DFT results

Nb4MoN5 (R-3m, #166), at p = 20 GPa
functional: DFT-PBEsol
average volume per atom: 9.8 A^3/atom

tetragonal perovskite PTO, under biaxial strain of +0.8% in the (001) plane
functional: DFT-PBEsol
calculated direct band gap: 2.000 eV

Hf2Ti3VN6 (Cm)
functional: PET-OMAD-S (machine-learned potential)
B_0: 254 GPa

ordered Na2MgSe0.5S1.5 (Amm2, #38)
functional: SevenNet-l3i5 (machine-learned potential)
energy relative to the Fmm2 ordering: 1.660 meV atom⁻¹

ordered LiZn0.5Cd0.5P (P-4m2, #115), +2% [100] uniaxial strain
functional: HSE06@PBE
calculated band-gap energy: 1.64 eV

SrZr3O6 (P4/mmm, #123)
functional: DFT-r2SCAN
density of states within about 0.2 eV of the Fermi energy: 0.531 states/eV per atom

NaLuNi6O8 (P1, #1)
functional: PBE+U
magnetic moment per atom: 0.41 μB per atom

ordered LiTa0.5Nb0.5O3 (R-3, #148), +2% biaxial strain parallel to (0001), zero out-of-plane strain
functional: HSE06@PBE
calculated band-gap energy: 4.69 eV

Mg2Co2Nb2O9 (P-3c1, #165)
functional: PBE+U
magnetic moment per atom: 0.40 μB per atom

Sr2BiTaO6 (I4/m, #87)
functional: DFT-PBEsol
enthalpy of formation: -2.70 eV atom⁻¹

AgBF4 (Cmcm), on the lattice of NaBF4
functional: DFT-HSE06
calculated direct band gap: 5.375 eV

HfTi2Ta3N6 (Pmm2, #25)
functional: PW91
density of states within about 0.4 eV of the Fermi energy: 0.417 states/eV per atom

Ga2AlBN4 (Cm, #8)
functional: vdW-DF-cx
CBM effective mass: 0.31 m0

SiO2 (P6222)
functional: DFT (LDA)
enthalpy of formation: -3.14 eV atom⁻¹
lab value: SiO2 (amorphous): formation enthalpy -903.49 kJ/mol, or -3.1213 eV/atom (298.15 K)

ordered Ba0.5Sr0.5TiO3 (P4/mmm, #123), -1.2% [100] uniaxial strain
functional: DFT-PBEsol
remark: doubtful
hole effective mass (harmonic mean over directions): 1.160 m0

BeHgS2 (R3m, #160)
functional: revPBE+D3(BJ)
calculated direct band gap: 0.866 eV

magnesium oxide (MgO), -3% [111] uniaxial strain
functional: DFT (LDA)
hole effective mass (harmonic mean over directions): 0.861 m0
elastic strain energy: 9.259 meV atom⁻¹
uniaxial stress σ (positive in tension): -10.57 GPa

Cs2Ni2Si2O7 (P-31m, #162)
functional: PBE+U
maximum atom-resolved spin moment: 1.820 Bohr magnetons

wurtzite InSb (P63mc)
functional: DFT (LDA)
remark: doubtful
polycrystalline shear modulus in the Voigt-Reuss-Hill approximation: 20.42 GPa
isotropic Young's modulus in the Voigt–Reuss–Hill (VRH) scheme: 53.53 GPa
elastic stiffness c11: 76.20 GPa
elastic stiffness c12: 38.07 GPa
elastic stiffness c13: 26.04 GPa
elastic stiffness c33: 91.16 GPa
lab value: InSb (F-43m): shear modulus 22.1 GPa (isotropic average of measured elastic constants); InSb (zincblende, F-43m): Young's modulus 61.9 GPa (isotropic polycrystal average)

IrCoAl2 (Fm-3m, #225)
functional: SevenNet-0 (machine-learned potential)
softest optical mode frequency at q = 0 (negative if unstable): 91.96 cm-1

CdI2-type palladium ditelluride
functional: PBE+D3(BJ)
basal-plane ρλ: 12.06 10⁻¹⁶ Ω m²
bulk resistivity × MFP, c direction: 13.04 10⁻¹⁶ Ω m²

NbWTiVO8 (Cm, #8)
functional: HSEsol
magnetic moment per atom: 0.13 μB per atom

titanium dioxide (TiO2) (P4_2/nmc, #137), same cell size and shape as HfO2
functional: PBE+U
softest optical mode frequency at q = 0 (negative if unstable): -83.19 cm-1

zinc-blende boron phosphide, under biaxial strain of +2.4% in the (110) plane
functional: DFT (LDA)
elastic strain energy: 16.77 meV atom⁻¹
average in-plane stress (tensile positive): 10.13 GPa

HgAg3 (Pm-3m, #221)
functional: PET-OMAD-S (machine-learned potential)
softest optical mode frequency at q = 0 (negative if unstable): 95.16 cm-1

YAlSe3 (R3c, #161)
functional: MACE-MPA-0 (machine-learned potential)
enthalpy of formation: -1.25 eV atom⁻¹

titanium nitride (TiN)
functional: DFT-r2SCAN
density of states within about 0.2 eV of the Fermi energy: 0.409 states/eV per atom
average band velocity magnitude at E_F: 7.265 10⁵ m/s

PdNi (P-6m2, #187)
functional: EAM (force field)
polycrystalline shear modulus in the Voigt-Reuss-Hill approximation: 45.72 GPa
isotropic Young's modulus in the Voigt–Reuss–Hill (VRH) scheme: 124.7 GPa
elastic stiffness c11: 228.4 GPa
elastic stiffness c12: 136.7 GPa
elastic stiffness c13: 98.55 GPa
elastic stiffness c33: 245.5 GPa

Rb2NiBi2 (Cmcm, #63)
functional: DFT-PBE
a: 7.706 Å
b-axis length: 14.79 Å
lattice parameter c: 6.525 Å

Fe5Pt3 (Im-3m, #229)
functional: DFT-PBE
density of states within about 0.2 eV of the Fermi energy: 1.315 states/eV per atom
near-E_F spin polarization: -77.56 %
maximum atom-resolved spin moment: 2.902 Bohr magnetons

CaCdBr4 (P2/m, #10), -1.5% [001] uniaxial strain
functional: HSE06@PBE
calculated band-gap energy: 4.15 eV

ordered Sr0.5Ca0.5TiO3 (P4mm, #99), +3.6% biaxial strain parallel to (001), zero out-of-plane strain
functional: DFT (LDA)
CBM effective mass: 0.65 m0